Simulation summary

Experimentally, ZnSnP2 (I-42d) has a band gap of 1.69 eV (295 K, band-to-band photoluminescence).
Q: What does r²SCAN0 give for chalcopyrite ZnSnP2?
A: The calculated least direct gap is 2.65 eV.

Experimentally, AgCd2GaS4 (Pmn21) has an optical gap of 2.15 eV (orthorhombic, 300 K).
Task: estimate the PBEsol-1/2 result for wurtz-stannite AgCd2GaS4 (at the r2SCAN geometry).
Answer: calculated least direct gap 2.55 eV

Experiment gives NaAsSe2 (Pc) a band gap of 1.75 eV (powder, optical absorption edge).
Q: What does B3LYP give for delta-NaAsSe2 (at the r2SCAN+rVV10 geometry)?
A: The calculated least direct gap is 2.09 eV.

In the lab, InSb (F-43m) shows a band gap of 0.16 eV.
Task: estimate the r²SCANh result for InSb-I (at the r2SCAN+rVV10 geometry).
Answer: calculated least direct gap 0.51 eV

Task: estimate the BLYP result for CrF3 (R-3c).
Answer: calculated least direct gap 1.76 eV

As measured, AgBr (phase not stated) has a smallest direct gap of 4.44 eV (4.2 K, exciton peak plus binding energy, optical absorption).
Task: estimate the r²SCAN0 result for rock-salt AgBr (#225).
Answer: calculated least direct gap 4.84 eV

Experiment gives CaTaO2N (Pnma) an optical gap of 2.4 eV (powder, diffuse reflectance onset).
Q: What does BLYP give for orthorhombic CaTaO2N (#26)?
A: The calculated least direct gap is 2.01 eV.

Task: estimate the QSGW result for Mg2Pb (Fm-3m) (on the r2SCAN structure).
Answer: calculated least direct gap 0.72 eV